First-principles data

HISS+SOC predicts that AlGa3BN5 in #160 has a calculated energy gap of 4.84 eV.

GGA-PBEsol predicts that Sn3Fe3Ru3TiHf2 in #44 has a near-Fermi-level density of states (DOS, window half-width ≈ 0.4 eV) of 0.375 states/eV per atom, a G_VRH of 109.8 GPa, a polycrystalline Young's modulus (Hill) of 280.4 GPa, a ν_VRH of 0.277, a longitudinal wave velocity of the polycrystalline aggregate of 5.596 km s⁻¹ and a speed of sound (shear waves, polycrystal) of 3.109 km s⁻¹.

SevenNet-0 (machine-learned potential) predicts that RhSrGe3 in #107 (under 2.5 GPa) has a lowest q = 0 optical phonon frequency ν_opt (minus sign if imaginary) of 60.42 cm-1.

GGA-PBEsol predicts that CuMoFr2I6 in #225 (under 1.5 GPa) (remark: not the ground state) has a maximum atom-resolved spin moment of 2.340 μ_B.

GGA-PBEsol gives AgZnPO4 (silver zinc phosphate) in #82 a volume per atom of 14.0 Å3/atom. In the lab, AgZnPO4 (P21/c) shows a volume of 14.08 Å³/atom (296 K, diffraction).

r²SCAN gives GaInCr2O8 in #44 a volume per atom of 10.3 Å3/atom.

r²SCAN gives PtAu2 in #71 a lowest q = 0 optical phonon frequency ν_opt (minus sign if imaginary) of 78.83 cm-1, an e-ph coupling constant of 0.129 and an electron mean free path at 300 K of 36.86 nm.

PBEsol+DMFT predicts that NbTiHfC3 in #107 has a maximum long-time d-shell magnetic moment in the paramagnetic phase of 0.048 μ_B, a largest equal-time local magnetic moment of any d shell of 1.643 μ_B and a quasiparticle mass enhancement of 1.043.

PET-OMAD-S (machine-learned potential) predicts that Ru2YSrGe2 in #99 has a G_VRH of 41.03 GPa, a polycrystalline Young's modulus (Hill) of 101.0 GPa, an elastic constant C11 of 155.0 GPa, an elastic constant C12 of 49.47 GPa, an elastic constant C13 of 39.90 GPa and an elastic constant C33 of 60.82 GPa.

optB86b-vdW gives LaI3 in Cmcm a ΔH_f of -1.96 eV per atom. In the lab, LaI3 (Cmcm) shows a formation enthalpy of -699 kJ/mol (298 K).

r²SCAN predicts that CaCuF6 in R-3 has a c-axis length of 14.20 angstrom, a D_calc of 3.503 g/cm³, a mean nearest-neighbour distance of 1.876 angstrom, a min. Cu–1NN distance of 1.817 angstrom and a maximum first-shell bond length around copper of 1.817 angstrom.

r²SCAN predicts that TiLu2MgO6 in #148 has a ΔH_f of -3.48 eV per atom.

OFR2 predicts that RhWV2 in #123 has a near-Fermi-level density of states (DOS, window half-width ≈ 0.2 eV) of 1.093 states/eV per atom.

DFT-LDA predicts that AgLaSb in #109 has a near-Fermi-level density of states (DOS, window half-width ≈ 0.2 eV) of 0.691 states/eV per atom.

GGA-PBEsol gives AuTiZr2N in #123 (remark: without LO-TO splitting) a top zone-centre optical mode of 655 cm-1.

SOGGA predicts that PdHf in #129 has a volume per atom of 17.5 Å3/atom.